Simulation summary

With PBEsol, we obtain for ordered Mg0.5Cd0.25Zn0.25Te (#156) a lattice constant a of 4.487 Å and a lattice constant c of 14.78 Å.

With PBEsol, we obtain for Sb substituting for Pb in Ba2HfPbO6 (P4/mmm) (1 in 4) a lattice constant a of 5.951 Å, a lattice constant c of 4.217 Å, a mean distance from the doped site to its 6 nearest neighbours of 2.021 Å and a change in volume per atom of -0.168 %.

Calculations on ordered LiCl0.5Br0.5 (#156) with HSE06 yield a theoretical smallest direct gap of 6.433 eV.

Calculations on ordered Sn0.5Ge0.5 (#216) with PBE+D3 (remark: doubtful: it includes the strain energy of another functional's geometry) yield an energy of formation of 0.04 eV/atom.

With r2SCAN+D3(BJ)-ATM, we obtain for ZrGe2Si3O12 (P1) a mean electron mass of 0.59 m_e.

Calculations on Cd substituting for In in a sheet of InGaSeTe (11.1% Cd) with LDA (remark: doubtful) yield a work function of 5.24 eV.

Calculations on the (001) surface of Ta3N5 (#63) (d_slab = 20.7 Å) with PW91 yield an ionization energy of 4.71 eV. As measured, Ta3N5 (orthorhombic, Cmcm) has an ionisation energy of 6.2 eV (nanostructure, UPS).

With SevenNet-l3i5 (machine-learned potential), we obtain for rock-salt NiO (remark: not the ground state) a volume of 9.4 Å³/atom. As measured, it has a volume of 9.08 Å³/atom (diffraction).

With PBEsol, we obtain for the (010) surface of Al3Ni (#12) (d_slab = 4.2 Å) a mean distance to the nearest neighbour of 2.590 Å, a distance between the film's outermost nuclei of 3.009 Å and a shortest distance between two atoms of 2.436 Å.

With PET-OMAD-S (machine-learned potential), we obtain for the (111) surface of LaB6 (Pm-3m) (7.2 Å film) a surface energy of 1.56 J/m2.

With vdW-DF-cx, we obtain for Sr2CuWO6 (I4/m) a net moment of 0.00 μB/atom.

Calculations on Ga2In3N2As3 (#8) with MACE-MPA-0 (machine-learned potential) yield a shear modulus (Hill average) of 26.68 GPa, a Young's modulus (Hill average) of 70.71 GPa and a highest zone-centre vibration of the computed cell of 506.2 cm⁻¹.